At the SCAN level, TiVCN (space group P4/mmm) shows a D(E) averaged from about 0.4 eV below to about 0.4 eV above E_F of 0.510 states/eV per atom. At the PBE+D3(BJ) level, a nanosheet of Bi₂SeTe₂ (two monolayers stacked with a 180° twist, tellurium above selenium) (remark: doubtful) shows an electron affinity of 4.48 eV. At the DFT-PBE level, CaMgSi (space group Pnma) shows an enthalpy of formation of -0.44 eV/atom. At the DFT-PBEsol level, ordered PbHf₀.₅Zr₀.₅O₃ (space group P4mm) (1/1 SL) shows an atomic volume of 14.2 A^3/atom. According to DFT-PBE, LiMgBi (space group P4/nmm) has a D(E) averaged from about 0.4 eV below to about 0.4 eV above E_F of 0.203 states/eV per atom. According to PET-MAD-S 1.6 (machine-learned potential), ordered LiTa₀.₅Nb₀.₅NCl (space group P-6m2) (1/1 SL) has a second-order elastic constant C44 of 17.71 GPa and a frequency of the highest optical mode at Γ in the computed cell of 634.5 cm⁻¹. At the PET-MAD-S 1.6 (machine-learned potential) level, CdMgZn2Se2S2 (space group Cmm2) (1 + 1 superlattice) shows a Hill shear modulus of 23.63 GPa, a Young's modulus (Voigt–Reuss–Hill average) of 62.66 GPa, a frequency of the highest optical mode at Γ in the computed cell of 337.3 cm⁻¹, a Poisson's ratio from the Hill-averaged bulk and shear moduli of 0.326, a speed of sound (longitudinal, polycrystalline) of 4.582 km/s and a transverse sound velocity v_t of the polycrystalline aggregate of 2.328 km/s. At the rVV10 level, a nanosheet of C (remark: doubtful) shows a work function φ of 4.29 eV. At the PBE+D3(BJ) level, a nanosheet of BiSbS₃ shows a calculated E_gap of 0.89 eV. According to r2SCAN+D3(BJ), a nanosheet of ordered GaTe₀.₅Se₀.₅ (bilayer, parallel stacking, Te above a hollow site) (remark: doubtful) has an ionization potential of 5.72 eV. According to DFT-PBE, Ba₂SnPbAs₂I₂ (space group Pmm2) (2/2 SL) has a mean interatomic distance between tin and its 2 nearest neighbouring atoms of 2.773 Å. At the DFT-PBE level, WReSe4 (space group P-6m2) (remark: doubtful: it includes the strain energy of another functional's geometry) shows an enthalpy of formation of -0.27 eV/atom. Experiment gives Fe0.333Co0.333Ni0.333 (alloy, Fm-3m) a saturation moment per atom of 1.702 μB (5 K, SQUID magnetometry). According to DFT-PBE, FeCoNi (space group Pmc2₁) (2/2 SL) has a magnetic moment per atom of 1.58 Bohr magnetons per atom. At the DFT-PBEsol level, ordered In₀.₅Ga₀.₅P₀.₅As₀.₅ (space group P-4m2) (2/2 SL) shows an atomic volume of 23.9 A^3/atom. At the r2SCAN+D4 level, Mg2Zn2SSeTe2 (space group P4mm) (1 + 1 superlattice) shows a calculated E_gap of 0.00 eV. At the DFT-r2SCAN level, Ag₂PdSn (space group Pmn2₁) shows a calculated E_gap of 0.00 eV.